First-principles data

Co2Ge in Pnma | DFT-PBEsol | V/N 11.1 A^3/atom
rock-salt mercuric selenide, at p = 6 GPa | optB88-vdW | V/N 22.4 A^3/atom [expt.: HgSe (F-43m) at ambient pressure: volume 27.98 Å³/atom (diffraction)]
ordered K₀.₂₅Rb₀.₇₅LiTe in I4mm | DFT-HSE06 | V/N 31.9 A^3/atom
Mo₁₅Sn₂Se₁₉ in R3̄c, biaxial ε∥ = -2%, (0001) plane | DFT-r2SCAN | V/N 21.9 A^3/atom
InAl₅AsSb₅ in P3m1 | B1WC | V/N 28.6 A^3/atom
Cd₄MgZnSe₄Te₂ in Pmm2, at p = 3 GPa | DFT-HSE06 | V/N 28.0 A^3/atom
Cd₅SnSTeSe₄ in Cm | DFT-PBEsol | V/N 23.1 A^3/atom
InGa4PAs4 in R3m, at 6 GPa | DFT-PBEsol | V/N 21.5 A^3/atom
iron disilicide in Cmce | MACE-MPA-0 (machine-learned potential) | V/N 12.6 A^3/atom [expt.: volume 12.54 Å³/atom (diffraction)]
Zr₆AuZn in Pm3̄ | PET-OMat-S (machine-learned potential) | V/N 21.0 A^3/atom
Bi₂RuTiO₆ in C2/m, at p = 12 GPa | DFT-PBEsol | V/N 11.5 A^3/atom
Hg3Sn3Se4Te2 in C2/m | DFT-r2SCAN | V/N 27.0 A^3/atom
NbWCo₁₀ in P312, at p = 1.5 GPa | DFT-r2SCAN | V/N 11.5 A^3/atom
Rb3AlF6 in I4/mmm | PET-MAD-S 1.6 (machine-learned potential) | V/N 17.9 A^3/atom
CoPtPd₂Si₅ in P3m1 | DFT-PBEsol | V/N 15.1 A^3/atom
KVN₂ in Fd3̄m | DFT-HSE06 | V/N 17.1 A^3/atom